First-principles data

Q: What does an independent-particle absorption spectrum (r²SCAN+rVV10, shifted to HSE06's gap) give for chalcopyrite CuBSe2 in I-42d (gap: HSE06, wavelength: 589, thickness: 500)?
A: The computed height of the onset of absorption above the band gap is 0.71 eV, the refractive index at 589 nm is 3.07 and the birefringence at 589 nm is 0.020.

Task: estimate the an independent-particle absorption spectrum (r²SCAN, shifted to HSE06's gap) result for Ga$_{8}$O$_{18}$B$_{4}$ in Cm.
Answer: computed height of the onset of absorption above the band gap 1.05 eV, birefringence at 589 nm 0.043 and refractive index at 589 nm 1.70

Task: estimate the an independent-particle absorption spectrum (r²SCAN, shifted to HSE06's gap) result for monoclinic Ga$_{2}$O$_{3}$.
Answer: computed height of the onset of absorption above the band gap 0.08 eV, birefringence at 589 nm 0.022 and refractive index at 589 nm 1.89
In the lab, it shows a refractive index of 1.9 (β, approximate, near infrared).

Q: What does an independent-particle absorption spectrum (r²SCAN+D4, shifted to HSE06's gap) give for Sb$_{3}$AsTe$_{6}$ in Cm?
A: The computed height of the onset of absorption above the band gap is 0.05 eV, the birefringence at 589 nm is 1.758 and the refractive index at 589 nm is 5.53.

Q: What does an independent-particle absorption spectrum (r²SCAN, shifted to HSE06's gap) give for Ca$_{6}$SnO$_{8}$ (calcium tin oxide) in Fm-3m?
A: The computed height of the onset of absorption above the band gap is 0.04 eV, the birefringence at 589 nm is 0.000 and the refractive index at 589 nm is 1.82.

Task: estimate the an independent-particle absorption spectrum (r²SCAN, shifted to HSE06's gap) result for wurtzite AlN in P6$_{3}$mc.
Answer: computed height of the onset of absorption above the band gap 0.07 eV, birefringence at 589 nm 0.040 and refractive index at 589 nm 2.02
In experiments on it, the refractive index is 2.15 (at 413.3 nm).

Task: estimate the r²SCAN+U result for ilmenite-type TiMnO$_{3}$.
Answer: computed height of the onset of absorption above the band gap 0.06 eV, birefringence at 589 nm 0.139 and refractive index at 589 nm 2.60
In the lab, it shows a size of the birefringence of 0.27 (pyrophanite, at 589 nm) and a refractive index of 2.48 (pyrophanite, at 589 nm, in the basal plane).

Task: estimate the an independent-particle absorption spectrum (r²SCAN, shifted to HSE06's gap) result for double perovskite WZnBa$_{2}$O$_{6}$.
Answer: computed height of the onset of absorption above the band gap 0.26 eV, birefringence at 589 nm 0.000 and refractive index at 589 nm 2.18

Task: estimate the an independent-particle absorption spectrum (r²SCAN+rVV10, shifted to HSE06's gap) result for MgZnTe2 in P-4m2.
Answer: computed height of the onset of absorption above the band gap 0.04 eV, birefringence at 589 nm 0.015 and refractive index at 589 nm 2.69

Q: What does an independent-particle absorption spectrum (r²SCAN, shifted to HSE06's gap) give for Cd$_{2}$GeSiP$_{4}$ in I-4 (gap: HSE06, wavelength: 589, thickness: 500)?
A: The computed height of the onset of absorption above the band gap is 0.27 eV, the refractive index at 589 nm is 3.58 and the birefringence at 589 nm is 0.065.

Q: What does an independent-particle absorption spectrum (r²SCAN, shifted to HSE06's gap) give for TiLi$_{2}$TeO$_{6}$ in Pnn2?
A: The computed height of the onset of absorption above the band gap is 0.40 eV, the birefringence at 589 nm is 0.115 and the refractive index at 589 nm is 2.02.

Task: estimate the r²SCAN+U result for rhombohedral FeBiO$_{3}$ (gap: own, wavelength: 193, thickness: 500).
Answer: computed height of the onset of absorption above the band gap 0.13 eV, computed Kane energy of the transition across the least direct gap 0.02 eV, refractive index at 193 nm 2.44 and birefringence at 193 nm 0.034
In the lab, FeBiO3 (R3c) shows a size of the birefringence of 0.34 (at 550 nm, optically negative, 297 K, retardation measured on an oblique cut). In the lab, FeBiO3 (rhombohedral perovskite, R3c) shows a refractive index of 2.6 (at 445 nm, 298 K, approximate peak value, sol-gel film on Si, trace Bi2Fe4O9, spectroscopic ellipsometry).

Q: What does an independent-particle absorption spectrum (r²SCAN, shifted to HSE06's gap) give for Mg$_{3}$MoO$_{6}$ (magnesium molybdenum oxide) in R-3?
A: The computed height of the onset of absorption above the band gap is 0.12 eV.

Q: What does an independent-particle absorption spectrum (r²SCAN, shifted to HSE06's gap) give for HgCu$_{2}$GeSeS$_{3}$ in Cm?
A: The computed height of the onset of absorption above the band gap is 0.02 eV, the birefringence at 589 nm is 0.148 and the refractive index at 589 nm is 3.29.

Task: estimate the an independent-particle absorption spectrum (r²SCAN, shifted to HSE06's gap) result for Sr$_{2}$Mg$_{3}$H$_{10}$ (strontium magnesium hydride) in C2/m.
Answer: computed height of the onset of absorption above the band gap 0.50 eV, birefringence at 589 nm 0.018 and refractive index at 589 nm 2.01

Q: What does an independent-particle absorption spectrum (r²SCAN, shifted to HSE06's gap) give for Sb$_{2}$AsS$_{2}$ in C2/m?
A: The computed height of the onset of absorption above the band gap is 0.28 eV, the birefringence at 589 nm is 1.131 and the refractive index at 589 nm is 4.68.